First-principles data

[DFT (r2SCAN)] CdIn2SiP4 (I-42m, #121): directionally averaged hole effective mass (harmonic mean) = 0.346 mₑ, maximum zone-centre phonon frequency ω_max of the modelled cell = 454.5 cm⁻¹
[hybrid DFT (HSE06)] CaCuSb (P6_3/mmc, #194): V/N = 23.6 Å³ per atom; vs measured: volume = 23.29 Å³/atom (diffraction)
[SevenNet-0 (machine-learned potential)] NbRu7 (P-6m2): V/N = 14.5 Å³ per atom
[r2SCAN+rVV10] TiV2SnS8 (P2/m, #10): density of states N(E) averaged over approximately E_F ± 0.4 eV = 0.381 states/eV per atom, spin polarization P close to the Fermi level = 78.46 %, maximum site-projected spin moment = 1.251 μB
[hybrid DFT (HSE06)] RuAu3 (Cmmm, #65), lattice fixed to that of RuRh3 (remark: without LO-TO splitting): highest Γ-point phonon frequency = 302 cm⁻¹
[MS-PBEl] Au2CrO2 (P-3m1), +0.5% biaxial strain in the (0001) plane (remark: doubtful): density of states N(E) averaged over approximately E_F ± 0.2 eV = 0.362 states/eV per atom
[DFT (r2SCAN)] Ti2Ru6B (Fm-3m, #225): theoretical density = 9.811 g/cm³, average nearest-neighbor distance = 2.219 angstrom, lattice parameter along the a axis = 7.844 angstrom, mean Ti-site bond distance (CN = 12) = 2.775 angstrom
[PET-OMAD-S (machine-learned potential)] Ag2HgGeSe2Te2 (Fmm2, #42) (remark: without LO-TO splitting): highest Γ-point phonon frequency = 235 cm⁻¹
[AM05] BaCuSn3 (I4mm, #107): wavenumber of the lowest-lying optical phonon at the Brillouin zone centre (negative if imaginary) = 64.09 cm⁻¹
[DFT (r2SCAN)] BaPb3Se4 (Cmmm, #65) (remark: without LO-TO splitting): highest Γ-point phonon frequency = 153 cm⁻¹
[MACE-MPA-0 (machine-learned potential)] Pd2Cl5F3 (Cm, #8) (remark: without LO-TO splitting): highest Γ-point phonon frequency = 545 cm⁻¹
[DFT (LDA)] InGa5Sb6 (R3, #146), (0001) plane strained biaxially by -1%: E_strained − E_unstrained = 2.357 meV per atom, average in-plane stress (tensile positive) = -1.317 GPa